Computed values

Q: What does GGA-PBE give for LaLuO3 (lanthanum lutetium oxide) (space group No. 156) (+0.75% uniaxial strain along [11-20])?
A: The average volume per atom is 15 Å3/atom.

Task: estimate the r²SCAN+rVV10 result for TiTa (space group R-3m).
Answer: near-Fermi-level density of states (DOS, window half-width ≈ 0.2 eV) 1.348 states/eV per atom and average vF 4.405 10⁵ m/s

Q: What does r²SCAN give for Mg4HfSnO8 (space group No. 10) (remark: doubtful)?
A: The directionally averaged hole effective mass (harmonic mean) is 2.245 m_0.

Q: What does r²SCAN+rVV10 give for MgSiO3 (magnesium metasilicate) (space group No. 161)?
A: The elastic Debye temperature θD is 1023 K.
Experiment gives MgSiO3 (enstatite, Pbca) a Debye temperature of 731 K (298 K, from elastic constants, from room-temperature elastic moduli).

Task: estimate the GGA-PBEsol result for Zn2HgSeTe2 (space group I-4m2).
Answer: enthalpy of formation -0.4 eV atom⁻¹

Task: estimate the GGA-PBE result for Ta3CN2 (space group No. 38) (+2.4% uniaxial strain along [100], other dimensions held) (remark: doubtful: the average over energy may be far from the value at the Fermi level itself, and can even change the other way).
Answer: near-Fermi-level density of states (DOS, window half-width ≈ 0.2 eV) 0.228 states/eV per atom

Q: What does AM05 give for kesterite-type Cu2ZnGeTe4?
A: The average volume per atom is 27 Å3/atom.

Q: What does GGA-PBEsol give for paraelectric LN (at 10 GPa)?
A: The effective mass of electrons is 0.60 m_0.

Q: What does PET-OMAD-S (machine-learned potential) give for SnWSe5 (space group No. 107)?
A: The average volume per atom is 45 Å3/atom.

Q: What does PBE+D3(BJ) give for HfPt3S8 (space group C2/m) (on the lattice of HfPt3Se8)?
A: The Hill shear modulus is 18.32 GPa, the VRH Young's modulus is 41.65 GPa and the VRH Poisson's ratio is 0.137.

Task: estimate the PET-MAD-S 1.6 (machine-learned potential) result for Ge5C3 (space group No. 215).
Answer: enthalpy of formation 0.6 eV atom⁻¹

Q: What does r²SCAN give for ordered ZnS0.5Te0.5 (space group No. 160) (+0.75% uniaxial strain along [0001])?
A: The lowest ω_opt(Γ) (< 0 if imaginary) is 55.64 cm-1.

Task: estimate the GGA-PBE result for alpha-aluminum oxide (space group No. 167) (-2.4% biaxial strain in the (0001) plane) (remark: without LO-TO splitting).
Answer: highest optical phonon frequency at Γ 755 cm-1
Experiment gives unstrained Al2O3 (corundum, R-3c) a highest zone-centre phonon of 751 cm⁻¹ (ceramic, Raman backscattering).

Q: What does GFN1-xTB (tight binding) give for 2H-tungsten disulphide (remark: doubtful: it relaxed to a cell whose proportions differ from the given one's by over 8%)?
A: The compression modulus is 63 GPa.
In experiments on it, the bulk modulus is 61 GPa.

Q: What does LDA+U give for ScZnInO4 (space group No. 160)?
A: The directionally averaged hole effective mass (harmonic mean) is 0.731 m_0.

Task: estimate the GGA-PBEsol result for MnRh2Lu (space group No. 225).
Answer: average volume per atom 16 Å3/atom

Q: What does r²SCAN give for Ti2ZrCN2 (space group No. 139) (-1.5% biaxial strain in the (110) plane)?
A: The strain component in the direction normal to (110) is 0.737 %.

Q: What does HSE06@PBE give for Y2GeSiO7 (space group No. 6)?
A: The calculated direct band gap is 5.992 eV.

Q: What does GGA-PBEsol give for PtPdCo2Si4 (space group No. 6)?
A: The D(EF) is 0.241 states/eV per atom.

Task: estimate the GGA-PBEsol result for Ti2NbAl9 (space group No. 12) (remark: doubtful: it includes the strain energy of another functional's geometry).
Answer: enthalpy of formation -0.4 eV atom⁻¹

Q: What does GGA-PBE give for CsGaS2-mC16 (space group No. 15) (+2.4% biaxial strain in the (001) plane)?
A: The energy difference ΔE with respect to the unstrained lattice is 1.617 meV atom⁻¹ and the average in-plane stress (σxx + σyy)/2 (tensile > 0) is 0.431 GPa.

Q: What does r²SCAN give for TeMoO6 (space group No. 123) (remark: doubtful: the gap is so narrow that the bands may be crossed or inverted)?
A: The calculated direct band gap is 1.080 eV.

Task: estimate the GGA-PBEsol result for SnGe2SiO8 (space group No. 12).
Answer: unit-cell parameter a 8.794 Å, lattice constant b 5.870 Å, lattice parameter c 4.483 Å, mass density 6.029 g/cm3, average nearest-neighbor distance ⟨dNN⟩ 1.845 Å and conventional unit cell angle β 90.98 degrees

Q: What does r²SCAN give for AgSn (space group Pm-3m)?
A: The enthalpy of formation is 0.2 eV atom⁻¹.

Task: estimate the GGA-PBE result for Ca2ZnN2 (space group I4/mmm) (+1.2% uniaxial strain along [110]) (remark: doubtful).
Answer: one-third of the trace of the high-frequency dielectric tensor 6.300 and directionally averaged long-wavelength refractive index 2.510

Task: estimate the MACE-MPA-0 (machine-learned potential) result for Hf2TiVSi4 (space group Pmm2).
Answer: enthalpy of formation -0.4 eV atom⁻¹

Q: What does vdW-DF-C09 give for CaCuAlSb2 (space group No. 156)?
A: The near-Fermi-level density of states (DOS, window half-width ≈ 0.2 eV) is 0.079 states/eV per atom.

Task: estimate the GGA-PBEsol result for BaNb3O6 (space group No. 160) (-0.5% uniaxial strain along [0001]).
Answer: calculated energy gap 0.0 eV

Q: What does MACE-MPA-0 (machine-learned potential) give for wurtzite indium(III) phosphide?
A: The compression modulus is 65 GPa.
Experimentally, InP (cubic, F-43m) has a bulk modulus of 71 GPa.

Task: estimate the GGA-PBEsol result for In5Au2Sb7 (space group No. 160).
Answer: average volume per atom 33 Å3/atom

Q: What does PBE+D3(BJ) give for zinc-blende aluminium phosphide?
A: The average volume per atom is 20 Å3/atom.

Task: estimate the GGA-PBEsol result for MoIn2B2 (space group No. 44).
Answer: enthalpy of formation 0.4 eV atom⁻¹